DFT results

| Crystal | Symmetry | System | Theory | Remark | Result | experiment |
|---|---|---|---|---|---|---|
| Pb4S2SeTe | Cm | As substituting for S (site 2 of 2), 12.5% As | PBE | doubtful | lattice constant c 7.716 Å; change in volume per atom 1.912 % | - |
| α-cristobalite silicon(IV) oxide | P41212 | - | PBE | - | volume 15.2 Å³/atom | volume 14.27 Å³/atom (diffraction) |
| (11-20) delafossite LaCuO2 surface | - | 7.6 Å thick | PBEsol | - | ionization potential 3.67 eV | - |
| Al8P3As5 | Cm | neutral As-on-P antisite (site 2 of 3), 32-atom cell | HSEsol | - | calculated widest gap near the Fermi level 2.005 eV; calculated gap between filled and empty levels 2.005 eV | - |